Calculated properties

wurtzite CuCl in P63mc, +1.6% uniaxial strain along [1-100]
functional: GFN1-xTB (tight binding)
remark: without LO-TO splitting
maximum zone-center phonon frequency (no LO-TO splitting): 254 cm^-1
lab value: unstrained CuCl (F-43m): highest zone-centre phonon = 173 cm⁻¹ (single crystal, 80 K, Raman)